{"compound": "W17SnSe36", "space_group": "P-6m2, No. 187", "method": "HSE06", "calculated band gap [eV]": 0.6}
{"compound": "CuLi3F6", "space_group": "R-3, No. 148", "method": "r2SCAN+U+rVV10", "bulk modulus [GPa]": 64}
{"compound": "GaCoTh(10-10)", "space_group": "P-62m, No. 189", "system": "spin-paired calculation", "method": "r2SCAN", "surface energy [J/m²]": 1.5}
{"compound": "ZrB6", "space_group": "Pm-3m", "method": "r2SCAN", "magnetic moment [μB per atom]": 0.0}
{"compound": "Bi4Cu3La3", "space_group": "I-43d, No. 220", "system": "magnesium interstitial defect", "method": "the study of a defect (r2SCAN+rVV10, against HSE06's band edges)", "defect's formation energy in mid-gap, under the growth that favours it [eV]": 3.36, "interstitial's formation energy in mid-gap, from its element [eV]": 2.80}
{"compound": "Co8MnY3", "space_group": "R3m, No. 160", "method": "r2SCAN", "elongation of the equilibrium shape": 1, "flatness of the equilibrium shape": 1.07, "share of the equilibrium shape on its main form of face [%]": 21, "mean surface energy of the equilibrium shape [J/m²]": 1.636, "formation energy of a 5 nm particle [eV per atom]": 0.089, "sphericity of the equilibrium shape": 0.96}
{"compound": "TiScAs", "space_group": "I4/mmm, No. 139", "method": "r2SCAN", "largest atomic moment [μB]": 0.61, "magnetisation [T]": 0.00, "size of the spin polarisation at Fermi level [%]": 0.00, "lead of parallel spins over the best other order [meV per magnetic atom]": -28}
{"compound": "ScNiCu", "space_group": "Cmcm", "method": "r2SCAN", "density [g/cm³]": 6.38, "energy above competing phases [meV/atom]": 14, "cohesive energy [eV/atom]": 4.54, "states at Fermi level [per eV per atom]": 0.67}
{"compound": "Ti6C", "space_group": "P-31m", "system": "(0001) surface", "method": "r2SCAN", "work function [eV]": 4.5}
{"compound": "lithium indium tungstate", "space_group": "C2/c, No. 15", "method": "r2SCAN", "elongation of the equilibrium shape": 1.391, "flatness of the equilibrium shape": 1.23, "share of the equilibrium shape on its main form of face [%]": 32, "mean surface energy of the equilibrium shape [J/m²]": 0.71, "formation energy of a 5 nm particle [eV per atom]": -2.219, "sphericity of the equilibrium shape": 0.90}
{"compound": "Zr2Y2N3(3 1 -1)", "space_group": "C2/m, No. 12", "method": "r2SCAN", "adsorption energy of H by r2SCAN [eV]": -0.975}
{"compound": "Sn2Zn2AsP3", "space_group": "C2, No. 5", "method": "r2SCAN", "shear modulus [GPa]": 42, "Young's modulus [GPa]": 104}
{"compound": "Pd5B", "space_group": "C2/m, No. 12", "method": "r2SCAN", "magnetic moment [μB per atom]": 0.0}
{"compound": "lithium cuprate(1 0 0)", "space_group": "Immm, No. 71", "system": "slab: large", "method": "r2SCAN", "adsorption energy of O by r2SCAN [eV]": -0.28}
{"compound": "BiAg3Te4", "space_group": "P2/m, No. 10", "method": "r2SCAN+rVV10", "formation energy [eV per atom]": -0.1}
{"compound": "Pt5Ni7", "space_group": "P2, No. 3", "method": "r2SCAN", "bulk modulus [GPa]": 218}
{"compound": "GaNb3C2(10-12)", "space_group": "P63/mmc, No. 194", "method": "r2SCAN", "surface energy [J/m²]": 2.3}
{"compound": "gadolinium orthogallate(1 2 1)", "space_group": "Pnma, No. 62", "method": "r2SCAN", "ionization energy [eV]": 6.5}
{"compound": "half-Heusler BeLiSb(2 1 0)", "space_group": "F-43m, No. 216", "method": "r2SCAN+rVV10", "surface energy [J/m²]": 1.1}
{"compound": "SbTe2F6", "space_group": "P-1, No. 2", "measured": "volume 19.62 Å³/atom (diffraction)", "method": "r2SCAN+rVV10", "volume [Å³ per atom]": 18}
{"compound": "GaFe3Si2", "space_group": "P4/mmm, No. 123", "method": "r2SCAN", "shear modulus [GPa]": 145, "Young's modulus [GPa]": 365}
{"compound": "B2 TiZn", "space_group": "Pm-3m", "system": "(110) surface", "method": "r2SCAN", "adsorption energy of H by r2SCAN [eV]": -1.13, "adsorption energy of S by r2SCAN [eV]": -3.32, "adsorption energy of H less that of S by r2SCAN [eV]": 2.19}
{"compound": "tungsten diarsenide", "space_group": "C2/m, No. 12", "method": "r2SCAN", "shear modulus [GPa]": 95, "Young's modulus [GPa]": 239}
{"compound": "beryllium arsenide", "space_group": "Ia-3, No. 206", "method": "r2SCAN+rVV10", "mean surface energy of the equilibrium shape [J/m²]": 0.59, "share of the equilibrium shape on its main form of face [%]": 100, "flatness of the equilibrium shape": 1, "elongation of the equilibrium shape": 1, "sphericity of the equilibrium shape": 0.85, "formation energy of a 5 nm particle [eV per atom]": -0.064}